Simulation summary

crystal & space group & case & method & remark & result & measured \\
\hline
monoclinic Mo3ReS8 & No. 6 & 2D slab, 1 layer & PBE+D3(BJ) & - & mean density of states in a window of roughly ±0.2 eV centred on E$_{F}$ 0.435 states/eV per atom & - \\
C1b NiMnSb & - & - & DFT (PBE) & - & mean density of states in a window of roughly ±0.2 eV centred on E$_{F}$ 0.250 states/eV per atom; mean magnitude of the group velocity on the Fermi surface 7.983 10⁵ m/s; spin polarization near E$_{F}$ 94.44 %; maximum local spin moment 3.690 Bohr magnetons & ordered moment 3.85 μB (half-Heusler, for Mn, spin moment only, XMCD sum rules) \\
LuF$_{3}$ (11-20) surface & P-3m1 & 7.7 Å film & DFT (PBE) & doubtful & calculated E$_{g}$ (direct) 6.275 eV & - \\
PbSn3O4 & Amm2 & sheet, 1 layer & PBE+D3(BJ) & - & cleaving energy 0.55 J m-2 & - \\
Li2FCl & P3m1 & (11-20) surface, 10.7 Å film & r2SCAN0+D4 & - & ionization energy 8.90 eV & - \\
LiNbO3-type MnSnO$_{3}$ & - & - & rigid-ion Morse (force field) & not the ground state & atomic volume 11.8 Å3/atom & MnSnO3 (R-3): volume 12.02 Å³/atom (diffraction) \\
Sn$_{2}$CGe (11-20) surface & R3m & 3.9 Å film & MACE-MPA-0 (machine-learned potential) & - & surface formation energy 0.60 J m-2 & - \\
K$_{2}$H$_{6}$SnO$_{6}$ & R-3 & - & DFT (PBE) & - & atomic volume 11.0 Å3/atom & volume 10.55 Å³/atom (diffraction) \\
InGaAl2N4 & Pm & - & PET-OMat-S (machine-learned potential) & - & atomic volume 12.1 Å3/atom & - \\
WGeSi & - & (010) film, about 8 Å thick ({001} on the underlying tetragonal axes) & DFT (PBE) & - & mean density of states in a window of roughly ±0.2 eV centred on E$_{F}$ 0.601 states/eV per atom & - \\
TaGe$_{2}$ & - & (0001) film, about 9 Å thick, with Al for the outermost Ge & DFT (PBE) & - & work function Φ 4.16 eV & - \\
GeAsSe & - & sheet & vdW-DF-cx & - & conduction band minimum below the vacuum level 3.84 eV & - \\
wolframite-type ScTaO4 & P2/c & - & hybrid DFT (HSE06) & - & calculated energy band gap 5.71 eV & - \\
hexagonal GaTe & P6$_{3}$/mmc & sheet, 4 layers & PBEsol+D3(BJ) & - & conduction band minimum below the vacuum level 4.03 eV & - \\
CuPt-type InAlP$_{2}$ & - & Zn$_{In}$, 1 in 7 & DFT (PBE) & - & a 4.006 Å; lattice parameter c 19.86 Å; mean distance between the dopant and its 4 nearest neighbours 2.380 Å; relative change in mean atomic volume -1.968 % & - \\
Na$_{3}$AsSe$_{4}$ & P-42$_{1}$c & - & DFT (PBE) & - & second-order elastic constant C$_{13}$ 13.29 GPa; second-order elastic constant C$_{33}$ 30.16 GPa; second-order elastic constant C$_{44}$ 5.55 GPa; Poisson's ratio (Voigt–Reuss–Hill average) 0.333; polycrystalline longitudinal sound velocity 2.803 km s⁻¹; shear sound speed (polycrystalline) 1.401 km s⁻¹ & - \\
Hf$_{2}$N$_{2}$S & P6$_{3}$/mmc & - & PET-OMAD-S (machine-learned potential) & - & lowest Γ-point phonon frequency excluding acoustic modes (imaginary reported as negative) 50.94 1/cm & - \\
Ta$_{3}$Al$_{5}$ & Pmmm & Sn$_{Al}$ (site 1 of 4), 20% Sn & DFT (r2SCAN) & - & mean density of states in a window of roughly ±0.4 eV centred on E$_{F}$ 0.533 states/eV per atom & - \\
SnS$_{2}$ & - & neutral S$_{Sn}$ in a sheet, 36-atom cell & HSE06@PBE & - & conduction band minimum below the vacuum level 4.95 eV & - \\
MgIn$_{5}$ & - & (10-10) film, about 10 Å thick ({11-20} on the underlying hexagonal axes) & DFT (PBEsol) & - & work function Φ 4.04 eV & - \\
TiNiGe$_{2}$ (100) surface & Pmn2$_{1}$ & 7.7 Å film & DFT (PBEsol) & - & mean density of states in a window of roughly ±0.2 eV centred on E$_{F}$ 0.613 states/eV per atom & - \\
NbRu$_{2}$Al (110) surface & P4/mmm & 8.8 Å film & DFT (PBEsol) & - & mean density of states in a window of roughly ±0.2 eV centred on E$_{F}$ 0.577 states/eV per atom & - \\
Fe2P-type Pt$_{2}$Ge (10-10) surface & P-62m & 5.9 Å film & DFT (PBE) & - & calculated energy band gap 0.00 eV & - \\
WMo$_{2}$S$_{4}$Se$_{2}$ & Cm & sheet, 2 layers & HSE06@PBE & - & calculated energy band gap 1.75 eV & - \\